With LDA, we obtain for MgGeSi2N4 (space group I-4) an average volume per atom of 11.2 Å³/atom.
With PBE, we obtain for FePd (space group P4/mmm) (on the lattice of NiFe) a net magnetization of 1.47 μ_B/atom. Measurements on unstrained Fe0.5Pd0.5 (alloy, Fm-3m) find a saturation moment per atom of 1.586 μB.
With PBE, we obtain for Ta2Cu2P3Cl3 (space group Amm2) a DOS near EF (about ±0.2 eV) of 0.483 states/eV per atom.
With PET-OMAD-S (machine-learned potential), we obtain for Ga2In4N3As3 (space group Cm) an E_form of -0.02 eV per atom.
Calculations on Zn4SiIBr3 (space group P-43m) with LDA yield an average volume per atom of 27.0 Å³/atom.
Calculations on iridium dioxide (space group P42/mnm) (+0.5% biaxial strain in the (110) plane) with LDA yield a DOS near EF (about ±0.2 eV) of 0.501 states/eV per atom.
With PBEsol, we obtain for Ba4NaSb3O (space group I4/mcm) an average volume per atom of 34.2 Å³/atom.
With PBEsol, we obtain for ordered W0.5Mo0.5O3 (space group I4/mmm) (-1.5% biaxial strain in the (100) plane) an average volume per atom of 13.5 Å³/atom.
Calculations on ordered Mg0.5Zn0.5Te (space group P4/mmm) with SevenNet-0 (machine-learned potential) yield an elastic stiffness coefficient c44 of 22.15 GPa, a Poisson's ratio (Voigt–Reuss–Hill average) of 0.326, a longitudinal sound velocity vl (polycrystalline) of 3.989 km/s, a polycrystalline shear wave velocity of 2.026 km/s and a Debye temperature from elastic constants of 229.7 K.
Calculations on Si4C3Ge (space group P-43m) with LDA (remark: doubtful) yield a DOS near EF (about ±0.2 eV) of 0.098 states/eV per atom.
Calculations on 2H-Si0.5Ge0.5 with GFN1-xTB (tight binding) yield an energy difference ΔE with respect to the Pmma phase of 27.28 meV atom⁻¹.
With rev-vdW-DF2, we obtain for Ru3MoTa2Si3 (space group Amm2) (on the lattice of Zr2MoRu3Si3) (remark: doubtful: the average over energy may be far from the value at the Fermi level itself, and can even change the other way) a DOS near EF (about ±0.2 eV) of 0.759 states/eV per atom.